Simulation summary

When Sc6SbSe5 in C2/m is calculated with PET-OMat-S (machine-learned potential), the V/N is 21.4 A^3/atom. We ran SevenNet-0 (machine-learned potential) on Ta4Mo3 in R3m and found that its V/N is 17.1 A^3/atom. We ran PET-MAD-S 1.6 (machine-learned potential) on Ra2Sr4NiPdO10 in C2/m and found that its V/N is 15.1 A^3/atom. We ran EAM (force field) on PtPdNi6 in Pmm2 and found that its V/N is 11.7 A^3/atom. When ScInAl in P-6m2 is calculated with r2SCAN+D3(BJ), the V/N is 20.0 A^3/atom. When TlInCl6 in C2 is calculated with r2SCAN+D3(BJ), the V/N is 27.2 A^3/atom. We ran SevenNet-l3i5 (machine-learned potential) on Ni3Ag3Au2In16 in I222 and found that its V/N is 21.5 A^3/atom. Experimentally, NbSn2 (Fddd) has a volume of 22.19 Å³/atom (diffraction). We ran r²SCAN on NbSn2 in I4/mcm and found that its V/N is 22.5 A^3/atom.